Calculated properties

* orthorhombic BaCaGe (No. 62): DFT-r2SCAN formation energy -0.72 eV per atom
* monoclinic Sr$_2$ZnPtO$_6$ (No. 14): DFT-r2SCAN quadrupole coupling size (Zn) 0.727 MHz, highest NQR line (Zn) 0.212 MHz
* Ni5CuZn4 (P4/mmm): DFT-r2SCAN colour CIELAB (L*) 81, colour CIELAB (a*) -2, colour CIELAB (b*) 13, colour CIELAB (C*) 13
* CuCrSe2 (R3m): DFT-r2SCAN electron mass (in the ab plane) 1.7 m_e
* Rb2Tl2SnCl6 (C2/m): r²SCAN+rVV10 mean Bader charge (Rb) 0.86 e, mean Bader charge (Tl) 0.73 e, mean Bader charge (Sn) 1.33 e, mean Bader charge (Cl) -0.75 e
* orthorhombic CaNi$_2$P$_4$ (No. 70): DFT-r2SCAN interband ε2 (0.5 eV) 33, interband ε2 (0.75 eV) 22, interband ε2 (1 eV) 19, interband ε2 (1.25 eV) 15, interband ε2 (1.5 eV) 13, interband ε2 (2 eV) 12
* CaAuIn (Pnma): DFT-r2SCAN nearest neighbours (Au–In) 2.79 Å, nearest neighbours (Ca–Au) 3.14 Å
* hexagonal Y$_2$RhSi$_3$ (No. 191): DFT-r2SCAN resistivity times mean free path along worst axis 25.3 ×10⁻¹⁶ Ω m²
* monoclinic Tl$_2$YBiSe$_4$ (No. 10): r²SCAN+rVV10 nearest neighbours (Y–Se) 2.88 Å, nearest neighbours (Bi–Se) 2.94 Å, nearest neighbours (Tl–Se) 3.24 Å
* monoclinic UOIBr (No. 7): r²SCAN+rVV10 nearest neighbours (U–O) 2.08 Å, nearest neighbours (U–Br) 3.01 Å, nearest neighbours (U–I) 3.19 Å
* rhombohedral Cu$_3$Mg(OH)$_6$Cl$_2$ (No. 166): DFT-r2SCAN volume 10.4 Å³ per atom [expt.: Cu3Mg(OH)6Cl2 (P-3m1): volume 10.88 Å³/atom (293 K, diffraction)]
* monoclinic KCaNiCl$_6$ (No. 5): r²SCAN+U+rVV10 field gradient Vzz (K) -1.03 ×10²¹ V/m², field gradient's asymmetry (K) 0.38, quadrupole coupling size (K) 1.50 MHz, highest NQR line (K) 0.770 MHz, field gradient Vzz (Ca) 1.96 ×10²¹ V/m², field gradient's asymmetry (Ca) 0.82
* Ba11Os4O24 (I41/a): r²SCAN shifted to the HSE06 gap refractive index at 589 nm (across c) 2.35, refractive index at 589 nm (along c) 2.31
* CsKZrSe3 (C2/c): r²SCAN+rVV10 band centre from the valence band top (filled shells, Se 4p) -1.65 eV
* hexagonal HfTiSbAs (No. 186): DFT-r2SCAN volume 20.4 Å³ per atom
* Fe2NiRh9 (P4/mmm): DFT-r2SCAN bulk modulus 247 GPa
* orthorhombic Rb$_2$MnVS$_4$ (No. 70): r²SCAN+rVV10 field gradient Vzz (Rb) -3.40 ×10²¹ V/m², field gradient's asymmetry (Rb) 0.90, quadrupole coupling size (Rb) 11.0 MHz, highest NQR line (Rb) 6.19 MHz, field gradient Vzz (Mn) -4.15 ×10²¹ V/m², field gradient's asymmetry (Mn) 0.24
* monoclinic Sr$_2$AgIn$_2$ (No. 12): DFT-r2SCAN states at the Fermi level 0.55 per eV per atom
* tetragonal Zr$_4$CN (No. 109): DFT-r2SCAN mean Bader basin volume (Zr) 17.8 Å³, mean Bader basin volume (C) 16.0 Å³, mean Bader basin volume (N) 12.8 Å³
* orthorhombic InCl (No. 63): r²SCAN+rVV10 electron mass (along a) 0.34 m_e, electron mass (along c) 0.39 m_e, electron mass (along b) 0.41 m_e
* MgTiRhIr (F-43m): DFT-r2SCAN volume 14.5 Å³ per atom
* DyPtSb (F-43m): DFT-HSE06 (remark: 4f levels left out) computed band gap 0.77 eV
* monoclinic AuZnSb$_2$ (No. 8): DFT-r2SCAN electrons per atom (filled shells, Sb 5p) 3.6, band centre from the Fermi level (filled shells, Sb 5p) -3.00 eV
* monoclinic GaP$_3$O$_9$ (No. 14): DFT-r2SCAN electrons per atom (filled shells, Ga 4s) 0.5, band centre from the valence band top (filled shells, Ga 4s) -7.32 eV, electrons per atom (filled shells, Ga 4p) 0.8, band centre from the valence band top (filled shells, Ga 4p) -5.07 eV, electrons per atom (filled shells, P 3p) 1.1, band centre from the valence band top (filled shells, P 3p) -5.55 eV